CoFe₈BaSi₄ in No. 140 by r2SCAN => γ (most stable face and termination) 0.83 J m⁻², Φ (lowest-energy face, lowest-energy termination) 2.02 eV
Ta₂AlInLa₂O₁₀ in No. 15 by r2SCAN => modulus of elasticity in shear 45 GPa, elastic modulus (E) 116 GPa
Ag8NbP7N16 in C2 by r2SCANh => theoretical band gap including spin-orbit coupling 2.77 eV, mass density 6.33 g/cm3, energy above the lowest-energy combination of other phases 133 meV atom⁻¹
hcp Mg in No. 194 by PBEsol => theoretical VBM–CBM gap 0.0 eV [experiment: band gap = 0 eV (a metal, no gap)]
Be₃CoMn₂ in No. 194 by r2SCAN => volume per atom 10 Å3/atom
Hg₃Ba₅O (001) surface in No. 123 by r2SCAN => r2SCAN energy change on adsorption of NH₃ without dissociation -0.52 eV
V₂Nb₃Ge₃C (10-10) surface in No. 193 by r2SCAN+rVV10 => work function φ 4.9 eV
Ni₅NaGe₃ in No. 123 by r2SCAN => theoretical VBM–CBM gap 0.0 eV
La2O2Te in I4/mmm by r2SCAN => high-frequency relative permittivity 6.18, lowest optical phonon frequency ω_opt(Γ) 72 cm^-1, ω_max(Γ) with LO–TO splitting 522 cm^-1
Ga₄Co₅Ge (11-20) surface in No. 166 by PET-MAD, on structures that it relaxed and DFT didn't (remark: on (11−20), with the saddle 0.30 eV below the gas) => MLIP activation barrier Ea for H₂ dissociation from the gas phase at MLIP-optimized geometries 0.00 eV
CaTiSiO5 in C2/c by HSE06 => formation energy from the elements -3.2 eV atom⁻¹ [experiment: CaTiSiO5 (P21/c): formation enthalpy = -613.95 kcal/mol (298 K)]
AlZn₂AgS₄ in No. 121 by HSE06 => theoretical VBM–CBM gap 3.0 eV
La4FeIr5 in Pmna by r2SCAN => magnetization M 0.0 μ_B/atom
SnBa₈O₆ (100) surface in No. 139 by r2SCAN => surface formation energy 0.4 J m⁻²
WTi₇Lu₁₅LiO₄₀ in No. 1 by r2SCAN => mass density 7.08 g/cm3, energy above the lowest-energy combination of other phases 93 meV atom⁻¹, cohesive energy per atom 6.96 eV atom⁻¹
ZnLi₂GeS₄ in No. 7 by HSE06 => theoretical smallest direct band-gap energy Eg,dir 4.04 eV, theoretical band gap including spin-orbit coupling 3.93 eV, mass density 2.88 g/cm3, energy above the lowest-energy combination of other phases -26 meV atom⁻¹ [experiment: band gap = 3.49 eV (β, monoclinic); ZnLi2GeS4 (α, orthorhombic): density = 2.922 g/cm³ (calculated from X-ray cell)]
RhRu₃ in No. 38 by r2SCAN => formation energy from the elements 0.0 eV atom⁻¹
2H-AlAuO₂ in No. 194 by r2SCAN+rVV10 => mass density 9.63 g/cm3, energy above the lowest-energy combination of other phases 19 meV atom⁻¹, cohesive energy per atom 5.44 eV atom⁻¹
WC-type MoN in No. 187 by PBEsol => magnetization M 0.0 μ_B/atom
Ba₃P₆O₆N₈ in No. 147 by r2SCAN+rVV10 => formation energy from the elements -1.9 eV atom⁻¹
Fe₄ScP₂ in No. 136 by r2SCAN => mass density 6.01 g/cm3, energy above the lowest-energy combination of other phases 18 meV atom⁻¹, cohesive energy per atom 4.82 eV atom⁻¹, DOS at the Fermi level 0.62 per eV per atom
GaMo₃B₃ in No. 63 by r2SCAN => modulus of elasticity in shear 169 GPa, elastic modulus (E) 420 GPa
Cs8LaIr7O24 in R-3m by r2SCAN => formation energy from the elements -1.4 eV atom⁻¹
GaFe₈ in No. 148 by r2SCAN => modulus of elasticity in shear 77 GPa, elastic modulus (E) 199 GPa